PBE predicts that the (100) surface of tetragonal SrTiO3 (space group I4/mcm) (11.1 Å film) has a theoretical bandgap energy of 2.49 eV. As measured, SrTiO3 (perovskite, I4/mcm) has a band gap of 3.25 eV (single crystal, 8 K, time-gated photoluminescence).